First-principles data

tetragonal W₆PdZn (space group P4/mmm); RPBE; density of states within about 0.2 eV of the Fermi level: 0.592 states/eV per atom
orthorhombic Sc₅InN₆ (space group Cmmm); GGA-PBE (remark: doubtful: it includes the strain energy of another functional's geometry); formation energy: -1.57 eV/atom
trigonal Ge₃Si₂C₃ (space group P3m1); PET-OMat-S (machine-learned potential); volume: 13.8 Å³/atom
monoclinic Fe₂Co₃PtNi₆ (space group Pm), ε_biax = -1% in the (010) plane; GGA-PBEsol; lattice constant a: 4.939 Å; lattice constant b: 3.557 Å; lattice constant c: 7.806 Å; density: 10.64 g/cm³; mean distance to the nearest neighbour: 2.419 Å; shortest distance from Co to its first shell of neighbours: 2.398 Å
rhombohedral lanthanum aluminate (space group R3̄c), +3% (112̄0) biaxial strain, out-of-plane dimension fixed; mBJ; calculated smallest direct gap: 4.243 eV; vs lab value: unstrained LaAlO3 (R-3c): band gap 5.6 eV (single crystal, optical measurement)
zincblende lead selenide; GGA-PBE; volume: 41.4 Å³/atom; vs lab value: PbSe (Fm-3m): volume 28.71 Å³/atom (diffraction)
monoclinic Sc₃Al₂InN₆ (space group C2/m), ε_biax = +1.5% in the (001) plane; GGA-PBEsol; energy relative to the unstrained cell: 6.348 meV/atom; mean in-plane stress, positive in tension: 6.237 GPa
trigonal Cd₂HgS₃ (space group P3m1); Stillinger-Weber (force field); volume: 24.9 Å³/atom